Computed values

When Ba2Ge2AsP3 (C2) (+1.6% uniaxial strain along [001]) is calculated with vdW-DF-C09 (remark: doubtful: the gap is so narrow that the bands may be crossed or inverted), the calculated lowest direct band-gap energy E_dir is 0.373 eV. When C2H6Se6 (P21/c, no. 14) is calculated with HSE06+D3, the calculated lowest direct band-gap energy E_dir is 1.403 eV and the hole eff. mass (directional harmonic avg.) is 3.571 m0. We ran HSE06 hybrid DFT on B4P2AsSb (P3m1, no. 156) and found that its calculated lowest direct band-gap energy E_dir is 1.736 eV and its median photon energy of the optical transitions is 6.371 eV. We ran GW (G0W0@r2SCAN) on K2ZrTiO6 (Cm, no. 8) (uniaxially strained by +1.6% along [100], zero transverse strain) and found that its calculated lowest direct band-gap energy E_dir is 4.589 eV. When C4H5N3O2 (P1, no. 1) (under 4 GPa) is calculated with MN12-SX, the calculated lowest direct band-gap energy E_dir is 3.114 eV and the hole eff. mass (directional harmonic avg.) is 1.494 m0. When ZrSeS (P-4m2, no. 115) is calculated with HSE06 hybrid DFT, the calculated lowest direct band-gap energy E_dir is 0.768 eV. We ran GW (G0W0@PBEsol) on Sn3As4 (P-43m, no. 215) (under 2 GPa) and found that its calculated lowest direct band-gap energy E_dir is 0.994 eV. When ScBiO3 (Cc) is calculated with HSE06 hybrid DFT, the calculated lowest direct band-gap energy E_dir is 3.937 eV. We ran HSE06 hybrid DFT on AlZn2SbO6 (R3) and found that its calculated lowest direct band-gap energy E_dir is 3.922 eV and its hole eff. mass (directional harmonic avg.) is 2.803 m0. We ran DFT-LDA on indium beta-alumina (InAl11O17) (ε_biax = +2% in the (10-10) plane, all other strains zero) and found that its calculated lowest direct band-gap energy E_dir is 3.802 eV. We ran HSE06 hybrid DFT on HgV2O6 (Amm2) and found that its calculated lowest direct band-gap energy E_dir is 2.835 eV. When RbScS2 (P63/mmc, no. 194) (with the lattice vectors of CsScS2) is calculated with HSE06 hybrid DFT, the calculated lowest direct band-gap energy E_dir is 3.330 eV and the hole eff. mass (directional harmonic avg.) is 0.584 m0. We ran evGW0@PBEsol on YAuOS (Cmme, no. 67) and found that its calculated lowest direct band-gap energy E_dir is 0.658 eV. When BN (boron nitride) (Fmm2, no. 42) is calculated with rVV10, the calculated lowest direct band-gap energy E_dir is 4.485 eV. Experimentally, BN (hexagonal (h-BN), P63/mmc) has a smallest direct gap of 6.4 eV (film, 300 K, photocurrent spectroscopy). We ran PBEsol0 on Be4Zn2Se5Te (P3m1) (+1% biaxial strain in the (0001) plane, other dimensions held) and found that its calculated lowest direct band-gap energy E_dir is 3.430 eV. When YRhH6 (R-3m, no. 166) (-3% [0001] uniaxial strain) is calculated with HSE06 hybrid DFT, the calculated lowest direct band-gap energy E_dir is 3.072 eV, the E_strained − E_unstrained is 2.937 meV per atom and the axial stress under uniaxial loading (tensile positive) is -3.626 GPa.